First-principles data

We ran MACE-MPA-0 (machine-learned potential) on Mo1 Ta1 W3 Y1 [R3m, rhombohedral] and found that its G_VRH is 66.08 GPa, its Young's modulus (Voigt–Reuss–Hill average) is 179.2 GPa, its highest phonon frequency at q = 0 for the cell used in the calculation is 202.0 cm-1, its ΔH_mix relative to YTaW4 (F-43m) and YTaMo4 (F-43m) is 3.040 meV atom⁻¹, its Poisson's ratio (Voigt–Reuss–Hill average) is 0.356 and its longitudinal sound velocity vl (polycrystalline) is 4.646 km/s.
We ran r²SCAN+rVV10 on a nanosheet of 3R-MoSSe (1 monolayer) and found that its computed energy band gap is 1.66 eV. Experimentally, MoSSe (P3m1) has an optical gap of 1.78 eV (film, 1 layer, 0 K, photoluminescence of the neutral exciton).
We ran r2SCAN meta-GGA on the (0 1 0) Al1 Ga1 O3 surface [Cc, monoclinic] (8.4 Å slab) and found that its E_vac − E_CBM is 3.67 eV.
When F on the O site (F_O) (next to 2 Ge) in Ge1 N2 O1 Si1 [Cm, monoclinic] (substitution level 1/6) is calculated with WC (remark: doubtful), the net spin magnetization integrated over the cell is 0.926 μ_B.